Calculated properties

When Mg-MOF-74 with Cd substituted at 1 of the six metal sites and F on the linker rings is calculated with r²SCAN-D4, the binding of PH3 is 79.4 kJ/mol, the binding of CO2 is 54.6 kJ/mol and the largest sphere that passes is 10 Å. When ordered Ba₀.₅Sr₀.₅F₂ (P4/nmm, No. 129) is calculated with r2SCAN meta-GGA, the electronic permittivity by r2SCAN is 2.24. When SiO2: α-quartz with 1 N and 2 H added, and 1 O removed, structure aefba1 is calculated with our DFT code (PBEsol), the energy from the start is -0.62 eV. We ran HSE06 hybrid DFT on SrMg₂H₆ (P4/mmm, No. 123) and found that its calculated least direct gap is 3.78 eV. We ran r²SCAN+rVV10 on BiCuTeSe (P63mc) and found that its magnetic moment is 0.0 μB/atom. We ran r2SCAN meta-GGA on IrZnGa (Pnma, No. 62) and found that its density is 12.82 g/cm³, its energy above competing phases is 65 meV/atom, its cohesive energy is 4.16 eV/atom and its states at Fermi level is 0.30 per eV per atom. We ran r²SCAN+rVV10 on Cd₂P₃Cl (C2/c, No. 15) and found that its volume is 22 Å³/atom. As measured, Cd2P3Cl (Cc) has a volume of 22.13 Å³/atom (diffraction). We ran HSE06 hybrid DFT on monoclinic yttrium oxyhydroxide and found that its calculated least direct gap is 5.84 eV. We ran DFT (PBE) on LaPdSi₂ (Cmcm, No. 63) and found that its density is 6.31 g/cm³, its energy above competing phases is 16 meV/atom, its cohesive energy is 5.13 eV/atom and its states at Fermi level is 0.44 per eV per atom. We ran VASP (PBE) on a 10 µm zinc-blende GaP layer doped at 1×10¹⁶ cm⁻³ and found that its breakdown voltage is 84.0 V, its peak field at breakdown is 0.493 MV/cm, its electrons' drift velocity at breakdown is 0.714 10⁷ cm/s and its holes' ionisation threshold is 2.56 eV. We ran r²SCAN+rVV10 on YMgI5 (I4/m) and found that its magnetic moment is 0.0 μB/atom. We ran r2SCAN meta-GGA on Si: the Si(001) surface with 1 B, 2 P and 1 H added, structure ad3d8c and found that its energy from the start is -2.04 eV. We ran HSE06 defect energies with mass action on WSe2, doped with 10^19 cm⁻³ Nb, grown at 1000 °C with anion share 0.3 and 10^−3.5 bar of hydrogen, annealed at 425 °C (remark: an upper limit) and found that its log10 of the compensating charge per cm³ is 12. We ran our DFT code (PBE) on Pt(111) at −1% strain and found that its d-band centre is -2.29 eV, its lowest exchange energy with the second layer is 0.00 eV, its height of OH above the scaling line is 0.33 eV, its overpotential of oxygen reduction is 0.696 V and its overpotential of hydrogen evolution is 0.31 V. When KYSiS₄ (P2₁, No. 4) is calculated with PBEsol, at the excited state's structure, the depth of Ce³⁺'s 5d level below the conduction band is 0.52 eV. When H|Ge1Si1Ge3|H at +1% strain with 15×10¹² electrons per cm² is calculated with VASP (PBE, rigid bands), the Stark shift of the gap is -113 meV. We ran DFT (PBE) on the (0001) facet of nickel dioxide (NiO₂) (P-3m1, No. 164) (spin-restricted) and found that its surface energy is 0.0 J/m2. We ran r2SCAN meta-GGA on K₃RhCl₆ (P2₁/c, No. 14) and found that its magnetic moment is 0.0 μB/atom. We ran golden rule with model ε(q) on k·p from HSE with spin-orbit coupling, exact exchange interpolated by composition on Ga₃InAs₂Sb₂ under −2% strain and found that its log10 of the direct electron Auger coefficient Cn is -27.80 cm⁶/s and its log10 of the direct hole Auger coefficient Cp is -26.56 cm⁶/s. When ThBi (Pm-3m, No. 221) is calculated with DFT (PBE), the magnetic moment is 0.0 μB/atom. We ran HSE06 momentum matrix elements and transition energies on the (Sr, O) pair in the Ga₃₂In₄N₃₆ host and found that its radiative electron capture coefficient is 1.29 10⁻¹³ cm³/s. We ran r2SCAN meta-GGA on Ti₃Mo₂Ga₂C₄ (R-3m, No. 166) and found that its volume is 12 Å³/atom. We ran r2SCAN meta-GGA on the (10-11) facet of LaIr₃Ga₂ (P6/mmm, No. 191) and found that its surface energy is 1.8 J/m2. We ran RPBE on CaMg₂Al₂₀ (P4/nmm, No. 129) (compare: mixture) and found that its volume in RPBE is 18.18 Å³ per atom and its formation energy in RPBE is -0.021 eV per atom.